Simulation summary

| Compound | Space group | System | Functional | Remark | Calculated E_g [eV] | experiment |
|---|---|---|---|---|---|---|
| ordered GeHf0.5Zr0.5O3 | R3m | - | GW (G0W0@PBE) | - | 4.81 | - |
| ordered CoNiSi0.75Ge0.25 | Pm | under uniaxial strain of -2% in the [010] direction | DFT (PBEsol) | - | 0.00 | - |
| LaZn2 | Imma | under 6 GPa | DFT (PBEsol) | - | 0.00 | - |
| KLiTe | P4/nmm | -1% equibiaxial strain in (001) | mBJ | - | 3.91 | - |
| ferberite (iron tungstate) | P2/c | FM state | DFT (PBE) | - | 0.00 | - |
| wurtzite-derived zinc silicon nitride | - | - | HSE06@PBE | - | 4.66 | - |
| CSi9 | I-4m2 | - | vdW-DF-cx | - | 0.00 | - |
| PdMoTe4 | P2/m | - | optB88-vdW | - | 0.00 | - |
| CaNS3 | R-3 | on the lattice of CaNSe3 | HSE06+D3(BJ)-ATM | - | 0.33 | - |
| Ag5SbS4 | Cmc21 | +2% biaxial strain in the (010) plane | HSE06@PBE | - | 1.31 | unstrained Ag5SbS4 (stephanite, Cmc21): band gap 1.62 eV (powder, diffuse reflectance spectroscopy) |
| NaCu4Sb2 | R-3m | - | DFT (PBE) | - | 0.00 | - |
| Pb3HgS4 | R-3m | - | HSEsol | - | 0.94 | - |
| TaRuCoIn | P4mm | on the lattice of TaRuCoAl | DFT (PBE) | - | 0.00 | - |
| Mg4SSeTe2 | P-42m | +1% biaxial strain in the (001) plane | DFT (LDA) | - | 1.78 | - |
| Mg4CdPdAs4 | Pm | - | DFT (PBEsol) | - | 0.00 | - |
| ordered In0.75Ga0.25P | P-43m | - | HSEsol | - | 1.60 | In0.75Ga0.25P (P63mc): band gap 1.6 eV (nanostructure, 10 K, photoluminescence assigned to band-to-band emission) |
| ordered BaZr0.5Ti0.5O3 | P4/mmm | - | r2SCAN+rVV10 | - | 2.26 | BaZr0.5Ti0.5O3 (alloy, Pm-3m): band gap 3.3 eV (diffuse reflectance) |
| zinc-blende CdS | F-43m | - | DFT (PBEsol) | - | 1.01 | band gap 2.42 eV (sphalerite, 298 K) |
| AgSbSeTe | P3m1 | +2% equibiaxial strain in (0001) | HSE06@PBE | doubtful: the step to a band edge, which was taken from another method's bands, may not hold here | 0.49 | - |
| 2H-gallium phosphide | - | - | GW (G0W0@PBE) | - | 2.14 | GaP (P63mc): band gap 2.19 eV (nanostructure, film, 10 K, photoluminescence excitation) |
| cubic perovskite cesium germanium chloride | - | - | TASK | - | 1.36 | - |
| HgCd2S3 | P63mc | with the lattice vectors of HgMg2S3 | HSE06@PBE | - | 1.42 | - |
| ordered Hf0.25Ti0.75O2 | C222 | +2.25% uniaxial deformation along [100], cell otherwise fixed | hybrid DFT (HSE06) | - | 3.68 | - |
| wurtzite zinc sulfide | - | - | DFT (LDA) | - | 2.19 | band gap 3.89 eV (2H) |
| Os6Al2C | P4/mmm | with the lattice vectors of Fe6Al2C | DFT (r2SCAN) | - | 0.00 | - |
| ordered Si0.5Ge0.5 | R3m | - | DFT (PBEsol) | - | 0.30 | Si0.5Ge0.5 (alloy, amorphous): optical gap 1.43 eV (film, hydrogenated a-Si,Ge:H, about 50 at.% Ge, magnetron sputtered, Tauc plot) |
| Mg3SeTe2 | P-6m2 | - | DFT (PBE) | - | 0.53 | - |
| Na2TiMoO6 | R3 | -3% equibiaxial strain in (0001) | HSEsol | - | 3.37 | - |
| SnCSi2O8 | C2 | -2.25% biaxial strain in the (001) plane, other dimensions held | PBEsol0 | - | 5.43 | - |
| zinc indate | Pnma | under 4.5 GPa | DFT (PBEsol) | - | 0.69 | - |
| zinc blende boron phosphide | - | under uniaxial strain of -4.5% in the [111] direction | GW (G0W0@PBE) | - | 1.34 | unstrained BP (F-43m): band gap 2.0 eV (300 K) |
| calcium carbide | P-1 | relaxed from P-1 polymorph 2 | HSE06@PBE | - | 3.36 | - |